Simulation summary

We ran HSEsol on NaIn(TeO3)2 (Pbca) and found that its lattice constant a is 8.168 Å, its lattice constant b is 13.500 Å and its lattice constant c is 10.599 Å. In experiments on NaIn(TeO3)2 (Pbca), a = 8.265, b = 13.568, c = 10.673 Å (298 K, diffraction, on the paper's own axes).
We ran BEEF-vdW on monoclinic K$_2$Sn$_2$S$_5$ (C2/c) and found that its lattice constant a is 11.295 Å, its lattice constant b is 7.962 Å, its lattice constant c is 11.840 Å and its cell angle β is 108.33 degrees.
When LiBa4Ga5Se12 (P-421c) is calculated with rev-vdW-DF2, the lattice constant a is 13.678 Å and the lattice constant c is 6.534 Å. Experiment gives it a = 13.591, c = 6.515 Å (93 K, diffraction).
We ran SCAN on LiF and found that its lattice constant a is 3.986 Å. Measurements on it find a = 4.026 Å.
When isoferroplatinum (FePt$_3$) is calculated with r2SCANh, the lattice constant a is 3.887 Å. Experimentally, it has a = 3.88 Å (L1_2).
We ran HSE06+D3 on cubic perovskite CaZrO$_3$ and found that its lattice constant a is 4.073 Å. Experimentally, it has a = 4.02 Å (diffraction).
We ran MS2 on monoclinic Pb$_2$Nb$_2$O$_3$(SeO$_3$)$_4$ (C2/c) and found that its lattice constant a is 26.651 Å, its lattice constant b is 7.071 Å, its lattice constant c is 7.706 Å and its cell angle β is 94.41 degrees.
When triclinic Ba$_2$B$_{10}$O$_{17}$ (P$\bar{1}$) is calculated with GGA-PBEsol (remark: it relaxed far from the starting structure), the lattice constant a is 6.730 Å, the lattice constant b is 9.935 Å, the lattice constant c is 10.158 Å, the cell angle α is 75.57 degrees, the cell angle β is 82.56 degrees and the cell angle γ is 72.64 degrees.